{"formula": "MoGeSi", "sg": "I4mm", "case": "-1.2% biaxial strain in the (110) plane", "xc": "MACE-MPA-0 (machine-learned potential)", "volume [Å³ per atom]": 14.2}
{"formula": "As1 Lu2 O8 P1", "sg": "I4̄m2", "case": "+0.8% biaxial strain in the (100) plane", "xc": "DFT-PBEsol", "volume [Å³ per atom]": 11.9}
{"formula": "B27 titanium monosilicide", "case": "-1.2% biaxial strain in the (100) plane", "xc": "DFT-PBE", "volume [Å³ per atom]": 14.7}
{"formula": "Ge3 Si2 Sn1", "sg": "I4̄m2", "case": "-0.75% biaxial strain in the (001) plane", "xc": "PET-OMat-S (machine-learned potential)", "volume [Å³ per atom]": 24.2}
{"formula": "MnBi2F12", "sg": "I-42d", "xc": "PBE+U", "volume [Å³ per atom]": 18.6}
{"formula": "As4 Ga3 In1", "sg": "Amm2", "case": "+1.5% biaxial strain in the (001) plane", "xc": "DFT-PBEsol", "volume [Å³ per atom]": 24.4}
{"formula": "O8 Ti1 Zr3", "sg": "R3̄m", "xc": "SevenNet-0 (machine-learned potential)", "volume [Å³ per atom]": 10.9}
{"formula": "Ba1 Ca1 Nb2 O6", "sg": "Amm2", "xc": "DFT-PBEsol", "volume [Å³ per atom]": 13.1}
{"formula": "Mo2 S3 Se5 W2", "sg": "P3m1", "case": "-1.5% biaxial strain in the (0001) plane", "xc": "GFN1-xTB (tight binding)", "volume [Å³ per atom]": 18.0}
{"formula": "δ2-molybdenum mononitride", "case": "-0.5% biaxial strain in the (0001) plane", "xc": "PET-OMAD-S (machine-learned potential)", "volume [Å³ per atom]": 9.7, "measured": "unstrained MoN (P63mc): volume 10.01 Å³/atom (diffraction)"}
{"formula": "BePbSSe", "sg": "P3m1", "xc": "DFT (LDA)", "volume [Å³ per atom]": 23.1}
{"formula": "AuCu3-type LaPb₃", "xc": "PET-OMat-S (machine-learned potential)", "volume [Å³ per atom]": 30.9, "measured": "volume 29.52 Å³/atom (diffraction)"}
{"formula": "rock-salt VC", "sg": "Fm-3m", "xc": "DFT-PBEsol", "volume [Å³ per atom]": 8.8, "measured": "volume 9.14 Å³/atom (diffraction)"}
{"formula": "Mo3 Re1 S8", "sg": "P6̄m2", "case": "-3.6% biaxial strain in the (0001) plane", "xc": "PBE+D3(BJ)", "volume [Å³ per atom]": 16.2}
{"formula": "TaNb3P4", "sg": "P1", "case": "C2 order", "xc": "DFT-r2SCAN", "volume [Å³ per atom]": 15.9}
{"formula": "C1 Si4 Sn1", "sg": "P3m1", "case": "+1.6% biaxial strain in the (0001) plane", "xc": "MACE-MPA-0 (machine-learned potential)", "remark": "doubtful: it relaxed to a cell whose proportions differ from the given one's by over 8%", "volume [Å³ per atom]": 18.8}
{"formula": "C3 N3 Nb1 Si5", "sg": "P3m1", "xc": "DFT-PBE", "volume [Å³ per atom]": 10.3}
{"formula": "Ag1 Cl6 Cs2 Y1", "sg": "P4/mmm", "xc": "DFT-PBE", "volume [Å³ per atom]": 34.0}
{"formula": "CsLaTi2Se6", "sg": "P-6m2", "xc": "DFT-PBEsol", "volume [Å³ per atom]": 23.9}
{"formula": "S", "sg": "Pm-3m", "xc": "PET-OMAD-S (machine-learned potential)", "volume [Å³ per atom]": 16.2, "measured": "S (Fddd): volume 25.52 Å³/atom (diffraction)"}
{"formula": "Hf1 O8 Zr3", "sg": "P4̄m2", "xc": "r2SCAN+D3(BJ)", "volume [Å³ per atom]": 11.1}
{"formula": "Ga4As3", "sg": "R-3m", "xc": "DFT-PBE", "volume [Å³ per atom]": 20.1}
{"formula": "Co4 Ge1 Ni1", "sg": "P6̄m2", "case": "at 2.5 GPa", "xc": "DFT-PBEsol", "volume [Å³ per atom]": 10.9}
{"formula": "NiMg", "sg": "Pm-3m", "xc": "DFT-PBE", "volume [Å³ per atom]": 14.2}
{"formula": "Fe2 Mn1 Ni6 Pd3", "sg": "Pm", "case": "-1.5% uniaxial strain along [001]", "xc": "MACE-MPA-0 (machine-learned potential)", "volume [Å³ per atom]": 12.5}
{"formula": "Ge3 Ni2 Pd1 Ta1 Ti2", "sg": "Amm2", "case": "-0.75% biaxial strain in the (001) plane", "xc": "vdW-DF", "volume [Å³ per atom]": 15.3}
{"formula": "Ge1 O3 Zn2", "sg": "P6₃mc", "xc": "MACE-MPA-0 (machine-learned potential)", "volume [Å³ per atom]": 14.0}
{"formula": "2H-aluminum monophosphide", "xc": "DFT-PBEsol", "volume [Å³ per atom]": 20.4}
{"formula": "Nb1 Ni6 V1", "sg": "C2/m", "case": "-2% uniaxial strain along [001]", "xc": "MACE-MPA-0 (machine-learned potential)", "volume [Å³ per atom]": 11.9}
{"formula": "C14 Ge1 Sn1", "sg": "P4̄m2", "xc": "DFT (LDA)", "volume [Å³ per atom]": 7.3}
{"formula": "TmN (thulium mononitride)", "sg": "Fm3̄m", "xc": "SevenNet-l3i5 (machine-learned potential)", "volume [Å³ per atom]": 13.9, "measured": "volume 13.90 Å³/atom (diffraction)"}
{"formula": "Ge1 O8 Si2 Sn1", "sg": "Cmm2", "case": "-1% uniaxial strain along [100]", "xc": "DFT-PBE", "volume [Å³ per atom]": 9.5}